Computed values

Calculations on C4H3BrN2 [P21/c] (at 1 GPa) with MS-B86bl yield a calculated Eg of 3.40 eV.

With vdW-DF2, we obtain for 18R-SnSe2 [R-3m] (at 2 GPa) a calculated Eg of 0.00 eV. In experiments on SnSe2 (phase not stated) at ambient pressure, the band gap is 1.0 eV (indirect, bulk).

With GW (G0W0@PBE), we obtain for rhombohedral YOF [R-3m] a calculated Eg of 6.88 eV. Measurements on YOF (R-3m) find a band gap of 7.2 eV (powder).

With MN12-SX, we obtain for Cs1 Ga1 Te2 [Ama2] (under +1.5% shear between [100] and [001]) a calculated Eg of 1.96 eV.

With HSE06@PBE, we obtain for double perovskite Ba2YNbO6 a calculated Eg of 4.88 eV. In experiments on Ba2YNbO6 (Fm-3m), the band gap is 3.8 eV (powder, diffuse reflectance).

With DFT (LDA), we obtain for Ga1 Sb1 [I-4m2] a calculated Eg of 0.00 eV. As measured, Ga1 Sb1 (phase not stated) has a band gap of 0.68 eV (300 K, thermal band gap).

Calculations on Ge1 Hf3 Si1 Ta1 [Ama2] with HSE03+SOC yield a calculated Eg of 0.00 eV.

With DFT-r2SCAN, we obtain for EuCo4P3 [P4/mmm] (+2% biaxial strain in the (001) plane, other dimensions held) a calculated Eg of 0.00 eV.